Calculations on the Sc-Ru-Au compound Sc5RuAu4 [P4/mmm, #123] with PET-OMat-S (machine-learned potential) yield a c44 of 48.27 GPa, a Poisson's ratio (Voigt–Reuss–Hill average) of 0.341, an isotropic aggregate VP of 4.083 km/s, a transverse elastic wave velocity in the polycrystal of 2.006 km/s and an elastic Debye temperature θD of 251.2 K.

With PBEsol, we obtain for the Nb-Au compound Nb8Au [I4/mmm, #139] (-1% biaxial strain in the (001) plane) a density of states within about 0.2 eV of the Fermi energy of 0.867 states/eV per atom, an E(ε) − E(0) of 3.155 meV atom⁻¹ and a mean in-plane stress σ∥ (positive = tensile) of -2.758 GPa.

With r²SCAN, we obtain for the Y-Pt-In compound Y2Pt2In [P4/mbm, #127] (-1.5% biaxial strain in the (001) plane) a theoretical band gap of 0.0 eV.

With r²SCAN, we obtain for Ca3Al3Sn2NbO14 [P321] (remark: doubtful: two programs disagree under PBEsol) a hole effective mass (harmonic mean over directions) of 2.951 m₀, a c11 of 115.2 GPa and a c12 of 95.96 GPa.

With r²SCAN, we obtain for Ga4NP2As [P3m1, #156] (P3m1 order with 10% unlike pairs) an E_rel (reference: P3m1 ordering, 20% unlike pairs) of -1.055 meV atom⁻¹.

With PBEsol, we obtain for SiGe [I-4, #82] a transverse elastic wave velocity in the polycrystal of 3.784 km/s and an elastic Debye temperature θD of 448.8 K.

With optPBE-vdW, we obtain for the Sc-Rh-Cu compound Sc5Rh4Cu [P4/mmm, #123] (+1.5% shear strain between [100] and [001]) a density of states within about 0.2 eV of the Fermi energy of 0.455 states/eV per atom, an E(ε) − E(0) of 0.594 meV atom⁻¹ and a shear component of the stress tensor of 0.762 GPa.

Calculations on the Mn-Co-Pd compound MnCo2Pd9 [P4/mmm, #123] with r²SCAN yield a theoretical band gap of 0.0 eV.

Calculations on the Ir-Co-Al compound IrCoAl2 [P4/mmm, #123] (+1% biaxial strain in the (001) plane) with HSE06 yield a net magnetic moment μ of 0.1 μB/atom.

With HSE06+D3(BJ), we obtain for C6H8N2O2 [P21/c] (+2.4% biaxial strain in the (001) plane, other dimensions held) a theoretical direct band gap of 3.379 eV, a hole effective mass (harmonic mean over directions) of 3.216 m₀, an E(ε) − E(0) of 0.778 meV atom⁻¹ and a mean in-plane stress σ∥ (positive = tensile) of 0.562 GPa.

Calculations on ZnInGaSnN4 [Aem2, #39] (Cm order with 100% unlike pairs) with AM05 (remark: doubtful: it includes the strain energy of another functional's geometry) yield an energy per atom referenced to the Pm atomic arrangement of -39.87 meV atom⁻¹.

With PBEsol, we obtain for the Nb-Al-Co compound NbAlCo2 [Amm2, #38] a theoretical band gap of 0.0 eV.

With HSE06, we obtain for Y4AsSb2Se [P2/m, #10] an atomic volume of 27 Å^3/atom.

With PET-OMat-S (machine-learned potential), we obtain for Hf2Cu2GeSiAs2 [P-4m2, #115] a lowest optical phonon frequency at Γ (imaginary shown as negative) of 74.38 1/cm.

Calculations on C14H8Te2 [P2_1/c, #14] with HLE17 yield an electron effective mass m* of 2.24 m₀.

Calculations on tantalum boride (Ta3B4) [Immm, #71] (+1.2% biaxial strain in the (001) plane) with r²SCAN yield an atomic volume of 11 Å^3/atom. When unstrained Ta3B4 (Immm) is measured, the volume is 10.30 Å³/atom (diffraction).